DFT results

crystal & symmetry & experimental value & functional & result \\
\hline
ScTbSe2 & C2/m & - & r2SCAN & E_form -1.91 eV atom⁻¹ \\
IrCu2O5 & C2/c & - & r2SCAN & shear modulus 59 GPa; Young modulus 157 GPa \\
TaHfAlO6 & P21/c & - & HSE06 & theoretical Eg^dir 5.11 eV \\
Ti3TcO & P4/nmm & - & PBEsol & theoretical band gap Eg 0.00 eV \\
K2ZnSiS4 & Fddd & - & HSE06 & E_form -1.11 eV atom⁻¹ \\
MgIn2S4 & Fd-3m & volume = 21.80 Å³/atom (diffraction) & HSE06 & volume per atom 22.4 Å3/atom \\
VNbO5 & Cc & - & r2SCAN+U & shear modulus 32 GPa; Young modulus 78 GPa \\
Ti6ZnN4 (130) surface & Cmcm & - & r2SCAN & surface energy σ 1.75 J/m2 \\
Ir7SnCuBi4Se11 (01-12) surface & R3 & - & r2SCAN+rVV10 & surface energy σ 1.07 J/m2 \\
ZnCd2As6 & F222 & - & r2SCAN+rVV10 & shear modulus 25 GPa; Young modulus 64 GPa \\
Hf5S8 & R-3m & - & r2SCAN & magnetization M 0.00 μB per atom \\
MoTaTiScC4 & P63mc & - & r2SCAN & D_calc 7.98 g/cm3; ΔE vs. competing phases 8 meV atom⁻¹; atomization energy per atom 7.32 eV atom⁻¹; density of states at the Fermi energy 0.08 per eV per atom \\